Sr₂TiNbO₆ (space group No. 123), +3% biaxial strain in the (001) plane
functional: DFT-PBEsol
calculated band gap: 0.00 eV

scandium niobate (space group No. 115), at 6 GPa
functional: DFT-PBEsol
calculated band gap: 1.80 eV
measured: ScNbO4 (monoclinic wolframite-type, P2/c) at ambient pressure: band gap 4.8 eV (powder, UV-vis diffuse reflectance)

InAlP₂ (space group No. 115), -1% biaxial strain in the (001) plane
functional: PBEsol0
calculated band gap: 2.80 eV
measured: In0.5Al0.5P (zincblende random alloy, F-43m): smallest direct gap 2.6 eV (film, low-temperature optical absorption)

ZnCdGa₄Se₈ (space group No. 5), on the lattice of ZnCdAl4Se8
functional: DFT-r2SCAN
calculated band gap: 1.94 eV

Mo₆PtAl (space group No. 200), +2% uniaxial strain along [001], other dimensions held
functional: DFT-PBEsol
calculated band gap: 0.00 eV

Ga2PAs (space group P3m1), on the lattice of Al2PAs
functional: DFT-HSE06
calculated band gap: 1.48 eV
measured: unstrained Ga2PAs (alloy, F-43m): band gap 2.0 eV (300 K)

WMo₃Te₈ (space group No. 25)
functional: HSE06@PBE
calculated band gap: 1.12 eV

indium monosulfide (space group No. 140)
functional: DFT-r2SCAN
calculated band gap: 0.43 eV
measured: InS (orthorhombic, Pnnm): band gap 1.9 eV

Al₅InGa₂N₂As₆ (space group No. 6)
functional: PBE+D4
calculated band gap: 0.00 eV

K6CSe (space group P-6m2), at 12 GPa
functional: SCAN
calculated band gap: 0.00 eV

diiron silicide (space group No. 194), at 6 GPa
functional: DFT-PBE
calculated band gap: 0.00 eV

MgScTe2I (space group I-4m2)
functional: DFT-HSE06
calculated band gap: 1.65 eV

TlGaSeTe (space group No. 69)
functional: HSE06@PBE
calculated band gap: 0.85 eV

SnCSi2O8 (space group C2), on the lattice of GeCSi2O8
functional: PW91
calculated band gap: 2.99 eV

TaSTe (space group P-6m2)
functional: DFT-r2SCAN
calculated band gap: 0.00 eV

GeSi₂ (space group No. 12)
functional: GW (G₀W₀@PBE)
calculated band gap: 0.99 eV

Al₂AsSb (space group No. 160), +1.5% biaxial strain in the (0001) plane, other dimensions held
functional: HSE06@PBE
calculated band gap: 0.83 eV

InTeI, sheet, +3% uniaxial strain along a shortest lattice vector, other dimensions held
functional: HSE06@PBE
calculated band gap: 2.63 eV

AuIn₂Sn₂ (space group No. 41), +4.5% biaxial strain in the (001) plane
functional: DFT-r2SCAN
calculated band gap: 0.00 eV

W₃SSe₅, 2D sheet
functional: HSE06@PBE
calculated band gap: 2.14 eV

In₄SbAs₃ (space group No. 215)
functional: r²SCANh
remark: doubtful: the run may have ended in a false, metastable or unconverged electronic or spin state
calculated band gap: 0.21 eV

O3-NaScO2 (space group R-3m)
functional: GLLB-SC
calculated band gap: 7.31 eV

InAl₂F₉ (space group No. 123)
functional: DFT (LDA)
calculated band gap: 4.20 eV

Sn₂SSe (space group No. 31)
functional: WC
calculated band gap: 0.51 eV

PdAl (space group No. 62)
functional: DFT-r2SCAN
calculated band gap: 0.00 eV

Ni₃Ag₃Al₂ (space group No. 25), -2% biaxial strain in the (001) plane
functional: DFT-PBEsol
calculated band gap: 0.00 eV

Sc2AlN3 (space group P-3m1)
functional: PBEsol0
calculated band gap: 2.05 eV

TiSiSb2O (space group Cm)
functional: DFT-PBEsol
calculated band gap: 0.00 eV

ZrWAlC (space group No. 187)
functional: DFT-PBE
calculated band gap: 0.00 eV

W₂SSe₃ (space group No. 12), +3% biaxial strain in the (100) plane
functional: GFN1-xTB (tight binding)
calculated band gap: 1.17 eV

GeSi₅N₈ (space group No. 6), +2% uniaxial strain along [010], other dimensions held
functional: HSE06@PBE
calculated band gap: 5.10 eV

wurtzite AlSb (space group P63mc)
functional: HSE06@PBE
calculated band gap: 1.50 eV
measured: AlSb (zincblende, F-43m): band gap 1.63 eV